{"formula": "intermetallic WAl4(110)", "sg": "I4/m", "case": "film 13.9 angstroms in thickness", "xc": "WC", "remark": "doubtful: it includes the strain energy of another functional's geometry", "γ_surf [J m⁻²]": 1.7}
{"formula": "copper phosphide (CuP2)", "sg": "P21/c", "xc": "PBE+D3(BJ)", "calculated band-gap energy [eV]": 0.8, "lab value": "band gap = 1.55 eV (optical absorption edge at room temperature)"}